DFT results

We ran r²SCAN on Hf5In (P4/mmm) and found that its N(E) within ~0.2 eV of E_F is 1.025 states/eV per atom, its ħω_p (directional average) is 3.554 eV, its intraband plasma energy for polarisation parallel to the basal plane is 4.126 eV, its intraband plasma energy for polarisation parallel to the c axis is 1.961 eV, its product of resistivity and electron mean free path, averaged over directions is 13.41 10⁻¹⁶ Ω m² and its ρλ figure of merit for basal-plane transport is 9.936 10⁻¹⁶ Ω m². We ran r²SCAN on Ba3SrAu2O4Cl2 (Cm) (remark: without LO-TO splitting) and found that its highest Γ-point phonon frequency is 591 1/cm. When Nb3W (No. 225) is calculated with PBEsol (remark: without LO-TO splitting), the highest Γ-point phonon frequency is 237 1/cm. We ran PET-OMAD-S (machine-learned potential) on FeCoAl2 (No. 225) (P = 5 GPa) and found that its K_0 is 206 GPa. We ran r²SCAN on MgHgZnSe3 (No. 25) and found that its volume per atom is 26.1 Å³/atom. When ZrNiCdAl (No. 187) (constrained to the ZrNiAuAl lattice) is calculated with r2SCAN+rVV10, the N(E) within ~0.2 eV of E_F is 0.398 states/eV per atom. We ran PET-OMat-S (machine-learned potential) on Pd2AgCu3 (P4/mmm) and found that its K_0 is 135 GPa. As measured, unstrained Ca3GeO (Imma) has a band gap of 0.8 eV (powder, diffuse reflectance). We ran HSE06 on Ca3GeO (Imma) (+2.25% biaxial strain in the (001) plane, other dimensions held) and found that its calculated minimum direct band gap is 0.632 eV, its strain energy E_s is 9.860 meV per atom and its mean in-plane stress (negative in compression) is 3.164 GPa. We ran r2SCAN+rVV10 on Ge2Y2S5 (No. 164) and found that its calculated density is 3.900 g/cm³, its average nearest-neighbor distance is 2.675 Å, its cell length a is 3.935 Å, its lattice constant c is 15.35 Å and its mean distance between the yttrium site and the 6 closest atoms is 2.754 Å. As measured, AgAlS2 (P3m1) has a volume of 18.14 Å³/atom (diffraction). We ran vdW-DF3-opt2 on silver aluminium sulfide (No. 156) and found that its volume per atom is 18.3 Å³/atom. We ran PBEsol on Ge7C (No. 6) and found that its enthalpy of formation is 0.29 eV/atom. We ran HSE06 on Cd5ZnSSe5 (No. 146) (remark: without LO-TO splitting) and found that its highest Γ-point phonon frequency is 268 1/cm. We ran r²SCAN on Ti2Rh (I4/mmm) (-3.6% biaxial strain in the (001) plane, other dimensions held) (remark: without LO-TO splitting) and found that its highest Γ-point phonon frequency is 376 1/cm. We ran PBEsol on ordered CaTe0.6S0.2Se0.2 (No. 8) and found that its frequency of the lowest Γ-point optical mode (negative values denote imaginary frequencies) is 63.72 1/cm. We ran HSE06 on La2Fe2Al2C (No. 12) and found that its volume per atom is 19.0 Å³/atom. We ran SevenNet-l3i5 (machine-learned potential) on PbN3Cl (No. 11) (remark: doubtful: it relaxed to a cell whose proportions differ from the given one's by over 8%) and found that its enthalpy of formation is -0.12 eV/atom. We ran PET-OMat-S (machine-learned potential) on ScGe2SbSe4S (No. 8) (remark: doubtful: the cell and its end members may not have kept one structure) and found that its ScGe2SbSe5–ScGe2SbS5 mixing energy (Cm endmembers as reference) is 0.129 meV per atom. We ran r2SCAN+rVV10 on MoSTe (No. 12) (constrained to the HfSTe lattice) and found that its N(E) within ~0.2 eV of E_F is 0.735 states/eV per atom, its spin polarization around the Fermi energy is 84.47 % and its maximum atom-resolved spin moment is 1.951 μ_B. We ran GFN1-xTB (tight binding) on Be4CdTe5 (No. 119) (uniaxial strain ∥ [001]: -0.8%) and found that its frequency of the lowest Γ-point optical mode (negative values denote imaginary frequencies) is 47.15 1/cm. We ran PBEsol on Na2Bi2O2SSe (No. 99) (remark: without LO-TO splitting) and found that its highest Γ-point phonon frequency is 435 1/cm. When Tl2CuAgS2 (P-4m2) is calculated with rVV10, the ω_max(Γ) of the simulation cell is 244.4 1/cm. When RuCo3 (R-3m) is calculated with r²SCAN, the volume per atom is 11.9 Å³/atom. We ran r2SCAN+rVV10 on TiRhAl (No. 194) and found that its N(E) within ~0.2 eV of E_F is 0.644 states/eV per atom. We ran WC on ZrCu2Ge (No. 225) (remark: without LO-TO splitting) and found that its highest Γ-point phonon frequency is 206 1/cm. We ran SCAN+rVV10 on Ca2LuS3 (No. 164) and found that its N(E) within ~0.2 eV of E_F is 0.205 states/eV per atom. We ran PET-MAD-S 1.6+D3(BJ) (machine-learned potential) on rhombohedral selenium (No. 148) (P = 8 GPa) and found that its frequency of the lowest Γ-point optical mode (negative values denote imaginary frequencies) is 94.54 1/cm. When K2ThAu2Te4 (C2/m) is calculated with PBEsol, the frequency of the lowest Γ-point optical mode (negative values denote imaginary frequencies) is 11.57 1/cm. We ran WC on ScAgCd2 (No. 225) (+1.6% biaxial strain in (111), no Poisson relaxation) and found that its N(E) within ~0.2 eV of E_F is 0.476 states/eV per atom and its average band velocity magnitude at E_F is 5.564 10⁵ m/s. We ran HSE06 on Sc2NiSb (No. 38) and found that its frequency of the lowest Γ-point optical mode (negative values denote imaginary frequencies) is 96.70 1/cm. We ran PBEsol on ordered W0.8Mo0.2 (No. 69) (uniaxial strain ∥ [010]: +0.8%) and found that its N(E) within ~0.2 eV of E_F is 0.505 states/eV per atom, its strain energy E_s is 1.096 meV per atom and its uniaxial tensile stress (negative in compression) is 2.951 GPa. When K2CaSnGeS4 (No. 8) is calculated with AM05 (remark: doubtful), the hole effective mass m_h* harmonically averaged over directions is 0.495 mₑ. We ran PBEsol+SOC on Ba2CuNiO4 (No. 12) (-3% biaxial strain in (001), no Poisson relaxation) and found that its net magnetization is 0.12 μB/atom.